Computed values

LDA gives Sc4As3S (space group Cmmm) a formation energy of -1.70 eV per atom.

r2SCAN+rVV10 gives P2Te2O7 (space group C2/m) a formation energy of -1.14 eV per atom.

LAK predicts that YNi3Al2 (space group Cmmm) (remark: doubtful: it includes the strain energy of another functional's geometry) has a formation energy of -0.52 eV per atom.

PBEsol+D3(BJ) gives BGa3P3Sb (space group P3m1) (remark: doubtful: it includes the strain energy of another functional's geometry) a formation energy of 0.01 eV per atom.

HSE06 predicts that LaN (space group I-43m) (remark: doubtful: it includes the strain energy of another functional's geometry) has a formation energy of -1.16 eV per atom. Measurements on LaN (Fm-3m) find a formation enthalpy of -316.9 kJ/mol (powder, 298 K, oxide melt solution calorimetry).

optB88-vdW predicts that Ba2CuSe3 (space group Immm) has a formation energy of -1.54 eV per atom.

LDA predicts that ordered K0.5Rb0.5AlSi (space group P4mm) has a formation energy of -0.13 eV per atom.

r2SCAN predicts that ordered In0.5Ga0.5P0.5As0.5 (space group Pmm2) has a formation energy of -0.41 eV per atom.